Simulation summary

| compound | space group | system | functional | remark | volume [Å³/atom] | experiment |
|---|---|---|---|---|---|---|
| GaAl2N3 | C222 | +3% biaxial strain parallel to (100) | r2SCAN | - | 11.0 | - |
| ZrWN2 | P-6m2 | - | SevenNet-0 (machine-learned potential) | - | 10.5 | - |
| Ga2AlAsSb2 | P3m1 | +0.5% biaxial strain in the (0001) plane | r2SCAN | - | 27.2 | - |
| Fe3CoMn2 | P3m1 | - | PBEsol | - | 10.0 | - |
| GaB2N2As | P3m1 | pressure: 7.5 GPa | PET-OMat-S (machine-learned potential) | - | 10.2 | - |
| Si4Ge2CSn | P3m1 | P3m1 chemical order, 23% hetero-pairs | PBE | - | 20.2 | - |
| Ce | Fm-3m | fcc (A1) input geometry | PET-OMat-S (machine-learned potential) | - | 26.4 | Ce (P63/mmc): volume = 34.38 Å³/atom (diffraction) |
| PbTiNAs | P3m1 | - | LDA | - | 18.4 | - |
| InGaSTe | Fmmm | at 2 GPa | LDA | doubtful: the k-mesh, or the interpolation on it, may be too coarse | 23.6 | - |
| NaYGe2O6 | P4/mmm | - | PET-OMat-S (machine-learned potential) | - | 10.7 | - |
| Ru | Fm-3m | - | r2SCAN | - | 13.6 | Ru (P63/mmc): volume = 13.57 Å³/atom (diffraction) |
| Sn | Ia-3 | +2% uniaxial strain along [001] | GFN1-xTB (tight binding) | - | 30.1 | unstrained Sn (I41/amd): volume = 27.06 Å³/atom (298 K, diffraction) |
| BiIn3O6 | R3 | -1% biaxial strain parallel to (11-20) | PBEsol | - | 13.5 | - |
| MnCoNi6 | P4/mmm | ε_[110] = -2%, uniaxial | MEAM (force field) | - | 11.0 | - |
| TiO2(B) | C2/m | - | Buckingham (force field) | - | 11.9 | TiO2 (P42/mnm): volume = 10.41 Å³/atom (diffraction) |
| AlB5N6 | Cm | +2.4% biaxial strain in the (001) plane | GFN1-xTB (tight binding) | - | 7.0 | - |